- Sn3SeS2 (No. 62): r2SCAN+rVV10 total magnetic moment per atom 0.00 Bohr magnetons per atom
- VSbO4 (I41/a): DD-r2SCANH with spin-orbit coupling theoretical band gap 2.03 eV
- ScSbO4 (P21/c), (11-1) surface: r2SCAN meta-GGA surface energy σ 1.19 J m-2
- AgGa3 (Pm-3m), (210) surface: r2SCAN+rVV10 work function 4.30 eV
- Nb5TcNi2B6 (No. 8): r2SCAN meta-GGA Young's modulus (Y) 461 GPa
- Lu2CdO4 (Fd-3m): r2SCAN meta-GGA volume 14.6 Å^3/atom
- Pd3Au2Cd (No. 65): r2SCAN meta-GGA electron-phonon resistivity at 300 K 3.1 μΩ cm
- MgRhTe (No. 216): r2SCAN+rVV10 (remark: with spin-orbit coupling) decomposition energy ΔEd (compound minus competing phases) 102 meV per atom
- SrPbSn2 (R-3m): r2SCAN meta-GGA theoretical band gap 0.00 eV
- Fe3Co2Sn (No. 164): r2SCAN meta-GGA theoretical band gap 0.00 eV
- Pa2Fe3Co (Cmcm), wavelength: 633, thickness: 10: r2SCAN, from the optical spectrum plasma frequency of the conduction electrons 1.88 eV
- Tl2CaS2 (No. 166), scheme: MBD-FI, parts: layers: the tool for HSE06 with many-body dispersion exfoliation energy (HSE06, no vdW correction) 1.4 meV Å⁻²
- AgAlSeS (No. 9): HSE06 hybrid DFT total magnetic moment per atom 0.00 Bohr magnetons per atom
- AgBiS2 (silver bismuth sulfide) (No. 166): r2SCAN meta-GGA theoretical band gap 0.79 eV; vs measured: AgBiS2 (alloy, Fm-3m): band gap 0.79 eV (photothermal deflection spectroscopy)
- PbRe2O8 (P-3): HSE06 hybrid DFT theoretical minimum direct energy gap 4.92 eV
- Bi3Mg6InAl2Te6 (No. 157): r2SCAN+rVV10 calculated density 4.70 g/cm^3, decomposition energy ΔEd (compound minus competing phases) 40 meV per atom, cohesive energy per atom 3.08 eV/atom
- Zn3MoO6 (R3): r2SCAN+U, at 0 K, by one route spontaneous polarisation 89.3 μC cm⁻²
- RbLi2I2Br (No. 44): r2SCAN meta-GGA ε∞ (r2SCAN) 2.83
- (As2)(S6)2(As4O6)2 (R-3m): G0W0 with the Bethe-Salpeter equation (from r2SCAN) theoretical G0W0+BSE optical gap 2.51 eV, lowest zero-momentum exciton energy EX (G0W0/BSE) 2.51 eV, theoretical binding energy of the exciton associated with the optical gap 1.73 eV
- MgZnGe2As4 (No. 17): r2SCAN meta-GGA B0 64 GPa
- CaNb4O8 (No. 8): r2SCAN meta-GGA B0 177 GPa
- HfSnC6 (No. 186): r2SCAN, for one domain at 0 K magnitude of the longitudinal piezoelectric coefficient d33 along c 1.9 pC/N
- Y3Se4 (No. 65): r2SCAN+rVV10 calculated density 5.19 g/cm^3, decomposition energy ΔEd (compound minus competing phases) -4 meV per atom, cohesive energy per atom 5.59 eV/atom, total DOS at the Fermi energy 0.24 per eV per atom
- LaNdO2Te (No. 107): HSE06 hybrid DFT volume 21.8 Å^3/atom